Computed values

| compound | space group | system | theory | result | experiment |
|---|---|---|---|---|---|
| monoclinic AgPdF4 | P21/c | - | DFT (r2SCAN) | D_calc 6.00 g cm⁻³; energy relative to competing phases 4 meV per atom; cohesive energy of the solid 3.17 eV/atom | - |
| orthorhombic ZrPd2Zn | Pmmn | - | DFT (r2SCAN) | E_f -0.70 eV/atom | - |
| monoclinic Eu(OH)2I | P21/m | - | the Hubbard-I limit (on PBEsol, with multiplets scaled to measurement) | rare-earth valence (Hubbard-I) 3; valence-band-to-4f charge-transfer energy 2.1 eV | - |
| tetragonal RuPtAl2 | P4/mmm | - | DFT (r2SCAN) | E_f -0.98 eV/atom | - |
| monoclinic LiAlSi2O6 | C2/c | - | DFT (r2SCAN) | E_f -3.03 eV/atom | formation enthalpy -3053.5 kJ/mol (spodumene, 298.15 K) |
| LiZrSe2 | P-3m1 | - | r2SCAN+rVV10 | average volume per atom 19.9 Å³ per atom | - |
| AgHCl3 | Pnma | - | DFT (r2SCAN) | net spin moment 0.00 μB/atom | - |
| triclinic RbLi3TiO4 | P-1 | - | evGW0 | computed electronic band gap 7.38 eV | - |
| Li2NiSn | F-43m | - | DFT (r2SCAN) | D_calc 5.53 g cm⁻³; energy relative to competing phases 17 meV per atom; cohesive energy of the solid 3.09 eV/atom; N(E_F) 0.42 per eV per atom | - |
| trigonal SrAlGeF | P3m1 | - | DFT (r2SCAN) | net spin moment 0.00 μB/atom | - |
| LiFeO2 | P6222 | - | r2SCAN+U | average volume per atom 13.7 Å³ per atom | - |
| rhombohedral Ba2SrY4O9 | R3c | - | hybrid DFT (HSE06) | computed electronic band gap 5.36 eV | - |
| hexagonal LiBaSb | P63/mmc | - | DFT (r2SCAN) | net spin moment 0.00 μB/atom | - |
| orthorhombic ScOs2B2 | Fddd | ISPIN = 1 | DFT (r2SCAN) | average volume per atom 13.7 Å³ per atom | - |
| KH2AsO4 | I-42d | - | hybrid DFT (HSE06) | net spin moment 0.00 μB/atom | - |
| Li4Pt5O12 | C2/c | ion: Li, by: interstitial, directions: 1 | a learned potential (on structures that it relaxed and DFT didn't) | E_m (Li_i, lowest-barrier path, MLIP) 0.23 eV | - |
| orthorhombic aluminum arsenate | C2221 | - | hybrid DFT (HSE06) | computed electronic band gap 6.22 eV | - |
| tetragonal K2AgPdCl6 | P4/mnc | - | HSEsol | max. atomic moment 0.49 μ_B; net magnetization 0.04 T | - |
| tetragonal UOs2Be2 | I4/mmm | - | DFT (r2SCAN) | E_f 0.02 eV/atom | - |
| NaZr2S4 | R-3m | - | r2SCAN+rVV10 | net spin moment 0.00 μB/atom | - |
| hexagonal KV3O6(SeO3)2 | P63 | - | r2SCAN+rVV10 | E_f -1.98 eV/atom | - |
| hexagonal YRh2Al3 | P6/mmm | - | DFT (r2SCAN) | average volume per atom 17.0 Å³ per atom | - |
| Rb2Al2H3 | C2/m | - | DFT (r2SCAN) | E_f -0.18 eV/atom | - |
| tetragonal BiCdO2Cl | P4mm | - | HSE06+D3 | average volume per atom 19.6 Å³ per atom | BiCdO2Cl (P21/m): volume 18.65 Å³/atom (293 K, diffraction) |
| orthorhombic strontium hydroxide | Cmc21 | - | r2SCAN+rVV10 | E_f -1.93 eV/atom | Sr(OH)2 (Pnma): formation enthalpy -959.4 kJ/mol, or -1.989 eV/atom (298 K) |
| rhodochrosite (MnCO3) | R-3c | - | r2SCAN+U | bulk modulus B_0 110 GPa | bulk modulus 114 GPa (rhodochrosite) |
| Th2SeS3 | Pmc21 | - | DFT (r2SCAN) | average volume per atom 23.3 Å³ per atom | - |
| LiAg2NbSe4 | P-42m | - | DFT (r2SCAN) | computed electronic band gap 1.40 eV | - |
| hexagonal ThAuGa | P63mc | - | DFT (r2SCAN) | D_calc 12.11 g cm⁻³; energy relative to competing phases -18 meV per atom; cohesive energy of the solid 4.84 eV/atom; N(E_F) 0.11 per eV per atom | - |
| tetragonal VSiO4 | I41/amd | - | DFT (r2SCAN) | average volume per atom 9.5 Å³ per atom | - |
| orthorhombic MoRh5IrB3 | Cmc21 | - | DFT (r2SCAN) | average volume per atom 11.9 Å³ per atom | - |
| monoclinic Cr2WTe6 | P21/m | - | DFT (PBE) | E_f -0.15 eV/atom | - |